DFT results

wurtzite CdSe in P63mc, +1% isotropic strain within the (10-10) plane
functional: DFT-HSE06
calculated band gap E_g: 1.5 eV
experiment: unstrained CdSe (hexagonal, P63mc): band gap 1.7 eV

BSeCl in Amm2
functional: RS-DDH
calculated band gap E_g: 3.8 eV

LaCsTe2 in R3m
functional: DFT-HSE06
calculated band gap E_g: 2.4 eV

double perovskite Ba2ScTaO6 in Fm-3m
functional: DD-RSH-CAM
calculated band gap E_g: 5.9 eV
experiment: band gap 4.66 eV (powder, diffuse reflectance)

MgCN2 in I-42d
functional: GAM
calculated band gap E_g: 4.1 eV

Ni4Ta in I4/m
functional: HISS
calculated band gap E_g: 0.0 eV

SrCu3O4 in Cmmm
functional: DFT-HSE06
remark: doubtful
calculated band gap E_g: 2.6 eV

Au3Zn2Al in Cmmm
functional: DFT-HSE06
calculated band gap E_g: 0.0 eV

Zn2Ru2CaB in P4/mmm
functional: OFR2
calculated band gap E_g: 0.0 eV

ZnHgCd2Te4 in Pm
functional: HISS
calculated band gap E_g: 1.5 eV

CaAgRhH6 in F-43m, -1.5% uniaxial strain along [001]
functional: DFT-PBEsol
calculated band gap E_g: 2.0 eV

LiHgSBr in P3m1
functional: MN12-SX
calculated band gap E_g: 1.3 eV

BaAlGaSiSe6 in P1
functional: DFT-HSE06
calculated band gap E_g: 3.3 eV

W3Ta5 in P4/mmm
functional: HSE12
calculated band gap E_g: 0.0 eV

Zn2Sr3Ca in P4mm
functional: HISS
calculated band gap E_g: 0.0 eV

ScYNa2S4 in P-3m1
functional: DFT-HSE06
calculated band gap E_g: 2.9 eV

Nb3TiTa2 in R-3m
functional: PBEsol+DMFT
calculated band gap E_g: 0.0 eV

GaCo2Ta in I4/mmm
functional: DFT (LDA)
calculated band gap E_g: 0.0 eV

GaCuMn in P63/mmc, +2.4% isotropic strain within the (11-20) plane
functional: PBEsol+DMFT
calculated band gap E_g: 0.0 eV

GaInAsP in P-4m2, uniaxially strained by +1.5% along [001], zero transverse strain
functional: DFT-HSE06
calculated band gap E_g: 1.0 eV

Mg2SrP2 in P-3m1
functional: B3LYP
calculated band gap E_g: 2.7 eV

ZrSrF6 in P312
functional: DD-r²SCANH
calculated band gap E_g: 13.5 eV

Ni4AgNb in F-43m
functional: BEEF-vdW
calculated band gap E_g: 0.0 eV

FeCo4Ni in P3m1
functional: AM05
calculated band gap E_g: 0.0 eV